Simulation summary

[PBE] beta-Ge3N4 (P63/m), started as P63: density = 5.108 g/cm³, mean distance to the nearest neighbour = 1.853 Å, lattice constant a = 8.128 Å, lattice constant c = 3.113 Å, shortest distance from Ge to another atom = 1.852 Å; vs measured: a = 8.032 Å (powder diffraction); Ge3N4 (rhombohedral, R-3): density 5.25 g/cm³ (pycnometry)